Simulation summary

compound	space group	system	theory	remark	top zone-centre optical mode [cm⁻¹]	experimental value
BiTeCl	P63mc	-	PBEsol+D3(BJ)	without LO-TO splitting	203	-
ordered Ge₀.₂₅Si₀.₇₅	Imm2	+1.5% (010) biaxial strain	Tersoff (force field)	without LO-TO splitting	514	Ge0.25Si0.75 (diamond-type random alloy, Fd-3m): highest zone-centre phonon 502 cm⁻¹ (film, 300 K, Raman scattering)
Ba1 O6 Pb1 Ti2	P4/mmm	-	PBEsol	without LO-TO splitting	686	-
hcp iron	P6₃/mmc	-	PET-OMAD-S (machine-learned potential)	without LO-TO splitting	295	-
Ge1 Sb2 Se2 Te2	I4̄m2	-	SevenNet-l3i5 (machine-learned potential)	without LO-TO splitting	149	-
magnesium telluride (MgTe)	F4̄3m	-	LDA	without LO-TO splitting	247	MgTe (phase not stated): zone-centre TO phonon 235 cm⁻¹ (300 K, Raman spectroscopy)
Cl6 Cs1 Rb1 Sn1	F4̄3m	-	PET-OMat-S (machine-learned potential)	without LO-TO splitting	282	-
Au1 Cr2 Ga1 O4	C2/m	-	MACE-MPA-0 (machine-learned potential)	not the ground state; without LO-TO splitting	519	-
InGaO₃ II	-	-	PBEsol	without LO-TO splitting	648	-
WO3	Pm-3m	-1.5% uniaxial strain along [110], other dimensions held	PET-OMAD-S (machine-learned potential)	without LO-TO splitting	621	-
ordered Cd₀.₅Hg₀.₅Te	P3m1	-	PBEsol	without LO-TO splitting	143	-
As4 Na4 Nb1 Sb1	I222	-	PET-MAD-S 1.6 (machine-learned potential)	without LO-TO splitting	289	-
Mo1 N2 Zr1	Pnnm	-	PET-MAD-S 1.6 (machine-learned potential)	without LO-TO splitting	582	-
Al1 As3 Ga2	P3m1	-0.8% (101̄0) biaxial strain	PBE	without LO-TO splitting	360	-
C1 O4 Si1	Cmmm	-	MACE-MPA-0 (machine-learned potential)	doubtful: it relaxed to a cell whose proportions differ from the given one's by over 8%; without LO-TO splitting	1005	-
Ge1 Si1 W1	I4mm	-	SevenNet-l3i5 (machine-learned potential)	without LO-TO splitting	411	-
Cs1 P2 Re2	I4/mmm	at the lattice parameters of CsMn₂P₂	PET-OMat-S (machine-learned potential)	without LO-TO splitting	369	-
ordered In₀.₂₅Ga₀.₂₅Al₀.₅N	P4̄2m	shear strain of +6.75% between the [110] and [001] directions	PBEsol	without LO-TO splitting	671	-
TiSiO4	Cmmm	+1% biaxial strain in the (001) plane, other dimensions held	PBE	without LO-TO splitting	804	-
Cd1 F1 Mg1 N1	P3m1	under an applied pressure of 6 GPa	PBEsol	without LO-TO splitting	581	-
LiNbO3-type MgTiO3	R3c	-	PBEsol	without LO-TO splitting	781	MgTiO3 (R-3): highest zone-centre phonon 714 cm⁻¹ (powder, 293 K, Raman spectroscopy)
tin monosulfide (SnS)	P4/nmm	-	r2SCAN+rVV10	without LO-TO splitting	218	-
PbSnO2	P4/nmm	+0.8% biaxial strain in the (001) plane	PET-OMAD-S+D3(BJ) (machine-learned potential)	without LO-TO splitting	488	-
Al1 As4 B1 Ga2	Pm	-	PET-OMat-S+D3(BJ) (machine-learned potential)	without LO-TO splitting	587	-
As1 Cd1 Ge1 N1	P3m1	at the lattice parameters of CdGeNSb	PBE	without LO-TO splitting	607	-
chalcopyrite CuGaSe2	I-42d	-0.5% uniaxial strain along [110]	MACE-MPA-0 (machine-learned potential)	without LO-TO splitting	224	unstrained CuGaSe2 (chalcopyrite, I-42d): highest zone-centre phonon 273 cm⁻¹ (single crystal, E mode, Raman)
CdZnSe2	R3m	-	Stillinger-Weber (force field)	without LO-TO splitting	318	-
ordered W₀.₅Mo₀.₅	Cmmm	+1.5% (010) biaxial strain	CHGNet 0.3.0 (machine-learned potential)	without LO-TO splitting	147	-
As1 Ba1 Ca1	I4/mmm	-	PBEsol	without LO-TO splitting	206	-
Al2 In1 O6 Sc1	R3	-	SevenNet-0 (machine-learned potential)	without LO-TO splitting	665	-
In1 O8 Si2 V1	I4̄m2	-	SevenNet-l3i5 (machine-learned potential)	without LO-TO splitting	998	-
IrTe2	P-3m1	-	rev-vdW-DF2	without LO-TO splitting	165	-